Lu2MgO4 [Fd-3m] was studied in DFT (PBE), where its volume equals 13.9 Å³ per atom.
Ni6Fe3Si3O16 [Cm] was studied in DFT (r2SCAN), where its volume equals 9.7 Å³ per atom.
Within HSEsol, Cd2SiTe4 [No. 121] is found to have a volume of 33.5 Å³ per atom.
YRuO3 [No. 63] was studied in DFT (r2SCAN), where its volume equals 11.2 Å³ per atom.
Within DFT (r2SCAN), NbO2 [No. 61] is found to have a volume of 11.7 Å³ per atom. Experiment gives NbO2 (I41/a) a volume of 11.69 Å³/atom (diffraction).
Hg2Ni3F12 [No. 148] was studied in r2SCAN+U, where its volume equals 12.8 Å³ per atom.
Within r2SCAN+rVV10, KBS2 [No. 71] is found to have a volume of 22.0 Å³ per atom. Experiment gives KBS2 (R-3c) a volume of 24.41 Å³/atom (diffraction).
MgIr3 [No. 221] was studied in DFT (r2SCAN), where its volume equals 14.5 Å³ per atom.